Computed values

A neutral Si vacancy defect (VSi) in ZrSiO4 (Imm2, orthorhombic) (periodic cell with 36 atoms) was studied in r2SCAN meta-GGA, where its theoretical widest DOS gap near the Fermi level E_F equals 3.102 eV and its theoretical ε(lowest unoccupied) − ε(highest occupied) equals 3.102 eV. When undoped ZrSiO4 (body-centred tetragonal, I41/amd) is measured, the band gap is 6.5 eV (approximate experimental value).
A Se atom occupying a S lattice site (SeS) in orthorhombic SiS2 (substituted fraction x = 1/24) was studied in PBE+D3(BJ), where its theoretical widest DOS gap near the Fermi level E_F equals 2.548 eV and its theoretical ε(lowest unoccupied) − ε(highest occupied) equals 2.548 eV.
Within HSE06 hybrid DFT, ordered Cd0.5Zn0.5O (P3m1, trigonal) is found to have a theoretical widest DOS gap near the Fermi level E_F of 1.269 eV and a theoretical ε(lowest unoccupied) − ε(highest occupied) of 1.269 eV.
Within PBE0@PBE, Ga6PAs5 (P3m1, trigonal) is found to have a theoretical widest DOS gap near the Fermi level E_F of 2.070 eV and a theoretical ε(lowest unoccupied) − ε(highest occupied) of 2.070 eV.
A neutral Te vacancy defect (VTe) in B1 PbTe (periodic cell with 32 atoms) was studied in HSE06@PBE, where its theoretical widest DOS gap near the Fermi level E_F equals 0.360 eV and its theoretical ε(lowest unoccupied) − ε(highest occupied) equals 0.360 eV. In the lab, undoped PbTe (Fm-3m) shows a band gap of 0.3 eV (298 K).
ordered Ge1.5Si1.5N4 (P-6, hexagonal) was studied in DFT-LDA, where its theoretical widest DOS gap near the Fermi level E_F equals 3.197 eV and its theoretical ε(lowest unoccupied) − ε(highest occupied) equals 3.197 eV.
An I atom occupying a Te lattice site (ITe) in PbSnSTe (R3m, rhombohedral) (substituted fraction x = 1/7) was studied in DFT (PBE), where its theoretical widest DOS gap near the Fermi level E_F equals 0.305 eV and its theoretical ε(lowest unoccupied) − ε(highest occupied) equals 0.000 eV.
Ga5AlAs5Sb (P3m1, trigonal) was studied in B3LYP, where its theoretical widest DOS gap near the Fermi level E_F equals 0.665 eV and its theoretical ε(lowest unoccupied) − ε(highest occupied) equals 0.665 eV.
Within PBEsol0, a neutral Se vacancy defect (VSe) (site 6 of 6) in ordered Cd0.5Hg0.5Se (P1, triclinic) (periodic cell with 24 atoms) is found to have a theoretical widest DOS gap near the Fermi level E_F of 1.763 eV and a theoretical ε(lowest unoccupied) − ε(highest occupied) of 1.763 eV.
A Ge atom occupying a Si lattice site (GeSi) in willemite-II Si3N4 (I-43d, cubic) (substituted fraction x = 1/12) was studied in HSE06@PBE, where its theoretical widest DOS gap near the Fermi level E_F equals 5.292 eV and its theoretical ε(lowest unoccupied) − ε(highest occupied) equals 5.292 eV. In experiments on undoped Si3N4 (amorphous), the band gap is 5.0 eV (approximate value).
An In atom occupying a Si lattice site (InSi) (site 2 of 2) in ordered Sn0.5GeSi1.5N4 (C2, monoclinic) (substituted fraction x = 1/6) was studied in mBJ, where its theoretical widest DOS gap near the Fermi level E_F equals 1.714 eV and its theoretical ε(lowest unoccupied) − ε(highest occupied) equals 1.115 eV.
Ga3AlP4 (P3m1) was studied in DFT-LDA, where its theoretical widest DOS gap near the Fermi level E_F equals 1.312 eV and its theoretical ε(lowest unoccupied) − ε(highest occupied) equals 1.312 eV.
A H atom occupying a F lattice site (HF) in KBe2BO3F2 (R32, rhombohedral) (substituted fraction x = 1/8) was studied in DFT (PBEsol), where its theoretical widest DOS gap near the Fermi level E_F equals 5.043 eV and its theoretical ε(lowest unoccupied) − ε(highest occupied) equals 5.043 eV. In the lab, undoped KBe2BO3F2 (R32) shows an optical gap of 8.45 eV (UV absorption edge).
NaCrSe2 (R-3m, rhombohedral) was studied in DFT (PBE), where its theoretical widest DOS gap near the Fermi level E_F equals 0.787 eV and its theoretical ε(lowest unoccupied) − ε(highest occupied) equals 0.787 eV.
CsMnCl3 (R3m, rhombohedral) was studied in DFT (PBEsol), where its theoretical widest DOS gap near the Fermi level E_F equals 1.671 eV and its theoretical ε(lowest unoccupied) − ε(highest occupied) equals 1.671 eV.
Within DFT-LDA, In substituting for Si (site 2 of 2) in GeSi3O8 (Cmmm) (1 in 6) is found to have a theoretical widest DOS gap near the Fermi level E_F of 2.792 eV and a theoretical ε(lowest unoccupied) − ε(highest occupied) of 0.000 eV.
Within HSE06@PBE, a neutral Al vacancy defect (VAl) (site 1 of 3) in InGa2Al3N6 (Cm, monoclinic) (periodic cell with 36 atoms) is found to have a theoretical widest DOS gap near the Fermi level E_F of 1.125 eV, a theoretical ε(lowest unoccupied) − ε(highest occupied) of 0.453 eV, a net spin magnetization integrated over the cell of 3 Bohr magnetons and a maximum local spin moment of 0.228 Bohr magnetons.
Within PBE0, ordered In0.25Ga0.75Te0.25Se0.75 (P3m1, trigonal) (biaxially strained by -0.75% in the ordered crystal's own (0001) plane) is found to have a theoretical widest DOS gap near the Fermi level E_F of 1.983 eV and a theoretical ε(lowest unoccupied) − ε(highest occupied) of 1.983 eV.
Within DFT (PBEsol), an Y atom occupying a Hf lattice site (YHf) in tetragonal HfO2 (substituted fraction x = 1/8) is found to have a theoretical widest DOS gap near the Fermi level E_F of 4.629 eV and a theoretical ε(lowest unoccupied) − ε(highest occupied) of 0.000 eV. Experiment gives undoped HfO2 (monoclinic, P21/c) a band gap of 5.7 eV.
Within DFT (PBE), a Si atom occupying an Al lattice site (SiAl) (6-fold site) in MgAl2O4 (Imma, orthorhombic) (substituted fraction x = 1/8) is found to have a theoretical widest DOS gap near the Fermi level E_F of 3.877 eV and a theoretical ε(lowest unoccupied) − ε(highest occupied) of 0.000 eV.
Within DFT (PBEsol), In2AlN3 (P3m1, trigonal) is found to have a theoretical widest DOS gap near the Fermi level E_F of 0.301 eV and a theoretical ε(lowest unoccupied) − ε(highest occupied) of 0.301 eV.
Within DFT (PBEsol), an Ag atom occupying a Mg lattice site (AgMg) in MgCr2O4 (I4_1/amd, tetragonal) (substituted fraction x = 1/4) is found to have a theoretical widest DOS gap near the Fermi level E_F of 1.290 eV and a theoretical ε(lowest unoccupied) − ε(highest occupied) of 0.000 eV. Measurements on MgCr2O4 (Fd-3m) find a band gap of 3.1 eV (nanostructure).
ordered Mg0.8Zn0.2O (R-3m, rhombohedral) was studied in HSE03, where its theoretical widest DOS gap near the Fermi level E_F equals 4.756 eV and its theoretical ε(lowest unoccupied) − ε(highest occupied) equals 4.756 eV.
PbSe (I4/mmm, tetragonal) (ε_biaxial = +1%, strain plane (001)) was studied in optB88-vdW, where its theoretical widest DOS gap near the Fermi level E_F equals 0.383 eV and its theoretical ε(lowest unoccupied) − ε(highest occupied) equals 0.383 eV. Experimentally, unstrained PbSe (phase not stated) has a band gap of 0.27 eV (bulk).